According to DFT (PBE), ordered Si<sub>0.5</sub>Ge<sub>0.5</sub> (Pmma) has a volume of 21.9 Å³/atom.

According to SevenNet-l3i5 (machine-learned potential), Li<sub>2</sub>Au<sub>3</sub>H<sub>6</sub> (C2/m) has a softest optical mode frequency at q = 0 (negative if unstable) of -194.8 cm^-1.

According to DFT-LDA, SnGeBi<sub>2</sub>Te<sub>5</sub> (R3m) (remark: doubtful: the gap is so narrow that the bands may be inverted) has a CBM effective mass of 0.17 mₑ.

As measured, YN (Fm-3m) has a smallest direct gap of 1.45 eV (powder, optical absorption edge). According to HSE03, rock-salt YN has a theoretical minimum direct band gap of 1.317 eV.

According to DFT (PBEsol), GaB3P4 (Amm2) (Ima2 order) has a volume of 13.6 Å³/atom.

According to r2SCAN meta-GGA, Te2V2O9 (Fdd2) has a net spin moment of 0.00 μB/atom.

At the r2SCAN meta-GGA level, an ultrathin sheet of ReSn2Ti2Se10 shows a D(E) averaged from about 0.2 eV below to about 0.2 eV above E<sub>F</sub> of 0.350 states/eV per atom, a spin polarization ratio near the Fermi energy of 11.27 % and a maximum site-projected spin moment of 1.001 μB.

According to DFT (PBE), PtCoGeSi (P2<sub>1</sub>/m) has a D(E) averaged from about 0.2 eV below to about 0.2 eV above E<sub>F</sub> of 0.226 states/eV per atom.